Formula  Space group  Case  Method  Remark  Result  experiment
In2AlAs2Sb  Imm2  -  PET-OMat-S (machine-learned potential)  -  elastic Debye temperature 245.2 K  -
intermetallic TaWCo6  No. 187  -  MS2  -  density of states within about 0.2 eV of the Fermi level 0.837 states/eV per atom  -
lutetium aluminum oxide (LuAlO3)  No. 160  -  DFT-PBEsol  -  elastic constant C33 303.0 GPa; elastic constant C44 120.5 GPa; Poisson's ratio (Hill average) 0.305; longitudinal speed of sound in a polycrystal 6.451 km/s; transverse speed of sound in a polycrystal 3.414 km/s; elastic Debye temperature 506.0 K  -
manganese platinum telluride (MnPtTe2)  No. 44  (001)-plane biaxial strain: +1.2%  DFT-PBEsol  -  volume 21 Å³/atom  -
chromium ruthenium rhodium nitride (Cr6RuRhN2)  No. 123  -  SevenNet-l3i5 (machine-learned potential)  -  formation energy -0.3 eV/atom  -
beta-SnS  -  -1.6% [001] uniaxial strain  rev-vdW-DF2  -  longest distance from S to its first shell of neighbours 2.896 Å; mean transverse strain 0.487 %  -
FeTe  -  sheet  DFT-PBE  without LO-TO splitting  highest zone-center phonon 275 cm-1  -
delta1-MoN  -  -  PET-MAD-S 1.6 (machine-learned potential)  -  shear modulus (Hill average) 113.7 GPa; Young's modulus (Hill average) 297.8 GPa; elastic constant C11 416.8 GPa; elastic constant C12 173.6 GPa; elastic constant C13 166.1 GPa; elastic constant C33 512.0 GPa  MoN (P63mc): shear modulus 190 GPa (ultrasonic sound velocities)
titanium platinum silicide (Ti3PtSi4)  No. 6  -1.5% [001] uniaxial strain  RPBE  -  theoretical band gap 0.0 eV  -
InGaSe2  P-6m2  on the lattice of InGaS2  PBE+D3(BJ)  -  elastic constant C33 97.21 GPa; elastic constant C44 17.79 GPa  -
tantalum niobium nitride (TaNbN2)  No. 187  -  DFT-PBEsol  -  density of states at the Fermi level 0.187 states/eV per atom; mean Fermi velocity 4.656 10⁵ m/s  -
magnesium zinc oxide (Mg2ZnO3)  No. 164  -0.5% [0001] uniaxial strain  DFT-HSE06  -  theoretical smallest direct gap 5.097 eV  -
Cd4SSeTe2  No. 156  -1% [0001] uniaxial strain  DFT-PBEsol  -  volume 30 Å³/atom  -
Al3Y2BN6  No. 156  -  revPBE  -  hole mass (harmonic mean over directions) 1.116 m_e  -
3R-WS2  -  at 1.5 GPa  PBE+D3(BJ)  -  lattice constant a 3.146 Å; lattice constant c 17.76 Å; density 8.115 g/cm³; mean distance to the nearest neighbour 2.403 Å; shortest distance from S to its first shell of neighbours 2.402 Å; longest distance from S to its first shell of neighbours 2.403 Å  WS2 (3R, R3m) at ambient pressure: a = 3.16, c = 18.45 Å, density 7.73 g/cm³
β-HGaO2  Pmn21  -  HSE06@PBE  -  theoretical smallest direct gap 5.035 eV  HGaO2 (α, Pnma): optical gap 5.27 eV (direct allowed transition, sol-gel dip-coated film on quartz, UV-VIS absorption)